Computed values

TiSnBa₂O₆ in P4/mmm, no. 123
functional: PET-MAD-S 1.6+D3(BJ) (machine-learned potential)
cell volume per atom: 13.3 Å^3/atom

Ni₃Pd in P4/mmm, no. 123, -3.6% axial strain in the [110] direction
functional: MEAM (force field)
cell volume per atom: 12.0 Å^3/atom

rock-salt lanthanum monotelluride in Fm3̄m, no. 225
functional: WC
cell volume per atom: 33.1 Å^3/atom
experimental value: volume = 33.11 Å³/atom (diffraction)

cubic strontium stannate
functional: vdW-DF-C09
cell volume per atom: 13.7 Å^3/atom
experimental value: SrSnO3 (Pnma): volume = 13.07 Å³/atom (diffraction)

ordered MoS₀.₂₅Se₁.₇₅ in Pm, no. 6
functional: PET-MAD-S 1.6+D3(BJ) (machine-learned potential)
cell volume per atom: 20.4 Å^3/atom

GeSi3 in Cm, -1% biaxial strain in the (001) plane
functional: DFT-PBEsol
cell volume per atom: 20.4 Å^3/atom

rock-salt indium nitride
functional: rSCAN
cell volume per atom: 12.5 Å^3/atom
experimental value: InN (P63mc): volume = 15.39 Å³/atom (diffraction)

Ni₃CoSi₈ in Pmmm, no. 47
functional: MACE-MPA-0 (machine-learned potential)
cell volume per atom: 13.3 Å^3/atom